First-principles data

| crystal | space group | system | expt. | method | remark | result |
|---|---|---|---|---|---|---|
| CdGeN2 (cadmium germanium nitride) | - | slab model of the (11-20) surface, ~8 Å thick, indexed on the ordered crystal's axes, outermost Cd replaced by Zn | - | HSEsol | doubtful: the step to a band edge, which was taken from another method's bands, may not hold here | ionization energy 5.92 eV |
| MoNbSe4 | P-6m2 | neutral V_Se center (next to 3 Nb), 24-atom supercell, referenced to the pure elements | - | SevenNet-l3i5 (machine-learned potential) | doubtful: it includes the strain energy of another functional's geometry | formation energy 1.76 eV |
| Pt2Mn3Mo3 | P-6m2 | - | - | DFT-PBEsol | - | formation energy -0.10 eV/atom |
| (1 0 0)-oriented ZnCd4Te5 surface | Imm2 | 9.2 Å thick layer | bulk ZnCd4Te5 (alloy, F-43m): band gap = 1.57 eV (300 K, optical transmission cut-on) | DFT-PBEsol | - | calculated smallest direct gap 1.559 eV |
| TiO2 (titanium dioxide) | - | slab model of the (001) surface, approximately 14 Å thick, with Se on the outermost O sites | - | DFT (LDA) | - | electron affinity 5.34 eV |
| K2MoO4 (potassium molybdate) | P-1 | - | - | DFT (LDA) | - | calculated widest gap near the Fermi level 4.212 eV; calculated gap between filled and empty levels 4.212 eV |
| (1 1 0)-oriented cubic gallium nitride surface | - | 8.0 Å thick layer | bulk GaN (zinc blende, F-43m): band gap = 3.28 eV (direct) | DFT-PBE | - | calculated band gap 1.40 eV |
| (1 1 1)-oriented cubic Sn3Y surface | - | 8.0 Å thick layer | - | DFT-PBEsol | - | surface energy 0.54 J/m2 |
| GeBi2Se2Te2 | R-3m | - | - | PET-OMat-S (machine-learned potential) | - | bulk modulus 49 GPa |
| (10-10)-oriented Co2Rh surface | P-3m1 | 11.3 Å thick layer | - | DFT-PBE | - | mean distance to the nearest neighbour 2.450 Å; distance between the film's outermost nuclei 9.939 Å; shortest distance between two atoms 2.349 Å |
| (1 1 0)-oriented Ni2CoMnB2 surface | Fmm2 | 7.2 Å thick layer | - | DFT-PBEsol | - | calculated band gap 0.00 eV |
| GaInSe2 | P-3m1 | 2D sheet, 1 ML | - | PBE+D3(BJ) | - | cleavage energy 0.30 J/m2 |
| (0 0 1)-oriented InSc2N3 surface | Immm | 19.4 Å thick layer | - | DFT-PBE | - | calculated band gap 0.55 eV |
| (1 0 0)-oriented Al4ZnPd surface | I422 | 12.4 Å thick layer | - | DFT-PBE | - | mean distance to the nearest neighbour 2.568 Å; distance between the film's outermost nuclei 10.62 Å; shortest distance between two atoms 2.511 Å |
| (0 1 0)-oriented WTa surface | Imma | 9.1 Å thick layer | - | DFT-PBE | - | work function 4.69 eV |
| Zn2Na2S3 | P2_1/c | Pb_Na center, substituted fraction x = 1/8 | - | PW91 | - | net spin moment of the cell 1 μB; largest spin moment on one atom 0.179 μB |
| MoSeTe | - | 2D sheet | - | r2SCAN+D3(BJ)-ATM | - | calculated widest gap near the Fermi level 0.207 eV; calculated gap between filled and empty levels 0.207 eV |
| CuInO2 (copper indium oxide) | R3m | (11-20) slab, 3.4 Å thick layer | - | DFT-PBEsol | - | electron affinity 4.33 eV |
| WMo | Cmmm | (010) surface, 13.4 Å film | - | PET-OMAD-S (machine-learned potential) | - | surface energy 3.24 J/m2 |
| Al3CuPt | P3m1 | - | - | DFT-PBEsol | - | lattice constant a 4.198 Å; lattice constant c 5.029 Å; density 7.347 g/cm³; mean distance to the nearest neighbour 2.478 Å; shortest distance between two atoms 2.447 Å |
| rhombohedral bismuth triiodide | - | 2D sheet, 1 ML | - | r2SCAN+rVV10 | - | electron affinity 3.84 eV |
| ZrHfN2 | C2/m | - | - | SevenNet-l3i5 (machine-learned potential) | - | lowest optical phonon at the zone centre (negative if imaginary) 123.5 cm⁻¹ |
| NbTaV2O8 | Imm2 | - | - | LAK | doubtful: it includes the strain energy of another functional's geometry | formation energy -2.94 eV/atom |
| GaAu | Pnma | - | - | DFT-PBE | - | density of states within about 0.2 eV of the Fermi level 0.265 states/eV per atom |
| Al3Hf8Ge | P422 | In_Al center (site 2 of 3), substituted fraction x = 1/6 | - | SevenNet-0 (machine-learned potential) | - | substitution energy 1.12 eV |
| umangite (Cu3Se2) | - | (1 0 0) slab, 6.4 Å thick layer | - | DFT-PBE | - | mean distance to the nearest neighbour 2.348 Å; distance between the film's outermost nuclei 6.058 Å; shortest distance between two atoms 2.320 Å |
| (1 0 0)-oriented SiSn surface | Pmma | H-terminated 8.3 Å slab | - | DFT-HSE06 | - | ionization energy 4.88 eV |
| GeTi3O8 | C222 | - | - | DFT-PBEsol | - | lattice constant a 5.294 Å; lattice constant b 9.583 Å; lattice constant c 5.293 Å |
| A7 antimony | - | - | volume = 30.14 Å³/atom (diffraction) | DFT-PBEsol | - | volume 29.8 Å³/atom |
| Tl3GeF7 | P4/mbm | - | - | DFT-r2SCAN | - | calculated band gap 3.94 eV |
| MoWTeSe3 | P1 | - | - | rVV10 | - | calculated widest gap near the Fermi level 0.762 eV; calculated gap between filled and empty levels 0.762 eV |
| (1 0 0)-oriented pyrite-type palladium diselenide surface | - | 15.8 Å thick layer | - | PW91 | - | density of states within about 0.2 eV of the Fermi level 0.563 states/eV per atom |